DFT-HSE06 gives ordered SrPd2In1.5Ga0.5 in P-4m2 a near-Fermi-level density of states (DOS, window half-width ≈ 0.4 eV) of 0.395 states/eV per atom. r2SCAN+SOC gives Ga3B2P3Sb2 in R3m a near-Fermi-level density of states (DOS, window half-width ≈ 0.4 eV) of 0.111 states/eV per atom. DFT-HSE06 predicts that In3B3P5As in P3m1 (remark: doubtful: the average over energy may be far from the value at the Fermi level itself, and can even change the other way) has a near-Fermi-level density of states (DOS, window half-width ≈ 0.4 eV) of 0.035 states/eV per atom. SCAN+rVV10 predicts that V_As (q = 0) in Bi2In2Sr2As in C2/m (28-atom simulation cell) has a near-Fermi-level density of states (DOS, window half-width ≈ 0.4 eV) of 0.370 states/eV per atom. HISS gives hexagonal FeGe in P6/mmm a near-Fermi-level density of states (DOS, window half-width ≈ 0.4 eV) of 0.267 states/eV per atom, a spin polarisation of the electronic states near the Fermi level of 10.61 % and a maximum atom-resolved spin moment of 2.733 Bohr magnetons. When FeGe (P6/mmm) is measured, the ordered moment is 1.7 μB (for Fe, roughly). MS1 gives Nb_Ta (q = 0) in Mn3Nb2Ta in P4/mmm (24-atom simulation cell) a near-Fermi-level density of states (DOS, window half-width ≈ 0.4 eV) of 0.332 states/eV per atom. DFT-HSE06 predicts that O_i (q = 0) in ZnPdCoSc in F-43m (32-atom simulation cell) has a near-Fermi-level density of states (DOS, window half-width ≈ 0.4 eV) of 0.280 states/eV per atom. optB88-vdW predicts that A15 elemental chromium has a near-Fermi-level density of states (DOS, window half-width ≈ 0.4 eV) of 0.867 states/eV per atom.